DFT results

Task: estimate the PBE result for Cu₂B₂S₃ (#12).
Answer: cell volume per atom 14.5 Å³ per atom

Task: estimate the r2SCAN result for K₂CaC₄ (#134).
Answer: cell volume per atom 27.1 Å³ per atom

Task: estimate the r2SCAN result for NaAgO₂ (#15).
Answer: cell volume per atom 12.4 Å³ per atom

Q: What does r²SCAN+rVV10 give for Li₃TeF (#221)?
A: The cell volume per atom is 14.6 Å³ per atom.

Q: What does r²SCAN+U give for TiCl₃ (#2)?
A: The cell volume per atom is 26.2 Å³ per atom.
As measured, TiCl3 (R-3) has a volume of 24.04 Å³/atom (diffraction).

Task: estimate the r2SCAN result for LiBC₃ (#65).
Answer: cell volume per atom 8.6 Å³ per atom

Task: estimate the r²SCAN+rVV10 result for CoPtS₂Br₂ (#164).
Answer: cell volume per atom 21.5 Å³ per atom

Q: What does r2SCAN give for low quartz (SiO₂)?
A: The cell volume per atom is 12.6 Å³ per atom.
In experiments on SiO2 (P3221), the volume is 12.56 Å³/atom (diffraction).

Q: What does HSE06+D3 give for MnI2 (Ibam)?
A: The cell volume per atom is 37.0 Å³ per atom.

Task: estimate the r2SCAN result for MnRuAs (Ima2).
Answer: cell volume per atom 14.7 Å³ per atom
Experimentally, MnRuAs (P-62m) has a volume of 14.76 Å³/atom (diffraction).

Task: estimate the PBE result for CsNaLu₃F₁₁ (#187).
Answer: cell volume per atom 16.8 Å³ per atom

Q: What does r2SCAN give for KCeO₂ (#166)?
A: The cell volume per atom is 17.9 Å³ per atom.

Q: What does r2SCAN give for MnPtO₃ (#161)?
A: The cell volume per atom is 11.0 Å³ per atom.

Task: estimate the r2SCAN result for simple hexagonal Sn.
Answer: cell volume per atom 27.5 Å³ per atom
In the lab, Sn (I41/amd) shows a volume of 27.05 Å³/atom (diffraction).

Task: estimate the r²SCAN+U result for CsV₂F₆ (#74).
Answer: cell volume per atom 16.1 Å³ per atom

Q: What does HSE06+D3 give for Ir₃PSe₄ (#9)?
A: The cell volume per atom is 17.0 Å³ per atom.

Task: estimate the r²SCAN+rVV10 result for Rb₂CoO₂ (#139).
Answer: cell volume per atom 22.4 Å³ per atom

Q: What does HSE06 give for KSbF₆ (#149)?
A: The cell volume per atom is 20.1 Å³ per atom.

Task: estimate the r2SCAN result for LiN (Pmmm).
Answer: cell volume per atom 9.3 Å³ per atom

Q: What does r2SCAN give for NaTmF₄ (#11)?
A: The cell volume per atom is 11.8 Å³ per atom.

Task: estimate the HSE06 result for Al₄TiO₈ (#12).
Answer: cell volume per atom 10.1 Å³ per atom

Task: estimate the r²SCAN+rVV10 result for AgBiSe2 (R-3m).
Answer: cell volume per atom 24.6 Å³ per atom
Measurements on AgBiSe2 (P-3m1) find a volume of 24.80 Å³/atom (diffraction).

Task: estimate the r2SCAN result for CsLuCdS₃ (#160).
Answer: cell volume per atom 27.2 Å³ per atom

Q: What does r2SCAN give for EuThB₄C₄ (#83)?
A: The cell volume per atom is 11.2 Å³ per atom.